Crystal	Symmetry	Case	Functional	Remark	Result	measured
trigonal O₆PbRaW	#149	-	PBEsol	-	static dielectric constant 23.9	-
2H-Si₀.₅Ge₀.₅	-	at a pressure of 1 GPa	MS0	-	average volume per atom 20.9 Å^3/atom	-
orthorhombic Bi₂O₆Te	#68	in the Bi₂SeO₆ lattice	evGW@r2SCAN	-	calculated energy gap 3.02 eV	-
tetragonal AlCoCu	#129	-	SevenNet-0 (machine-learned potential)	-	formation energy -0.28 eV per atom	-
MgIn2GeN4	I-42m	-	PET-OMat-S (machine-learned potential)	-	elastic tensor component C44 96.18 GPa; Hill-averaged Poisson ratio 0.280; longitudinal wave velocity of the polycrystalline aggregate 6.203 km/s; shear sound speed (polycrystalline) 3.427 km/s; θD^el 471.5 K	-
rock-salt OSr	#225	+0.8% biaxial strain parallel to (001)	r²SCAN	-	static dielectric constant 17.9	unstrained OSr (Fm-3m): static permittivity 13.3 (273 K, dielectric measurement at 2 MHz)
tetragonal ordered PbS₀.₂Se₀.₆Te₀.₂	#107	under uniaxial strain of -2.25% in the [001] direction	GFN1-xTB (tight binding)	-	frequency of the lowest Γ-point optical mode (negative values denote imaginary frequencies) -84.93 1/cm	-
trirutile-type MgO₆Ta₂	-	under uniaxial strain of -0.8% in the [110] direction	r²SCAN	-	E(ε) − E(0) 0.867 meV atom⁻¹; uniaxial stress (+ tensile, − compressive) -3.062 GPa	-
tetragonal Bi₂O₂Te	#139	+1.6% biaxial strain parallel to (001)	r²SCAN	-	lattice parameter a 4.052 Å; c lattice constant 12.62 Å; theoretical density 9.255 g/cm3; mean nearest-neighbour distance 2.577 Å; minimum distance from O to its nearest neighbors 2.354 Å; maximum first-shell O–neighbour separation r_max 2.354 Å	unstrained Bi2O2Te (tetragonal layered, I4/mmm): a = 3.98, c = 12.7 Å
monoclinic S₂Sn	#4	-	r²SCAN	without LO-TO splitting	highest Γ-point phonon frequency 399 1/cm	S2Sn (P-3m1): highest zone-centre phonon 339 cm⁻¹ (single crystal, room-temperature far-infrared reflectivity)
MoBiAs	Cmc21	-	r²SCAN	-	formation energy 0.22 eV per atom	-
tetragonal CuPtTi₄	#123	-	r²SCAN	without LO-TO splitting	highest Γ-point phonon frequency 315 1/cm	-
tetragonal Al₂Co₂Ti	#139	at a pressure of 2 GPa	MACE-MPA-0 (machine-learned potential)	doubtful: it relaxed to a cell whose proportions differ from the given one's by over 8%; without LO-TO splitting	highest Γ-point phonon frequency 327 1/cm	-
tetragonal Al₂CaTe₄	#125	-	r²SCAN	-	lattice parameter a 8.160 Å; c lattice constant 6.733 Å; theoretical density 4.478 g/cm3; mean nearest-neighbour distance 2.741 Å	-
tetragonal As₂Mg	#98	at a pressure of 1 GPa	PBEsol	without LO-TO splitting	highest Γ-point phonon frequency 310 1/cm	-
hexagonal InN₂ZnZr₄	#187	-	HSE06	-	DOS near EF (about ±0.2 eV) 0.301 states/eV per atom	-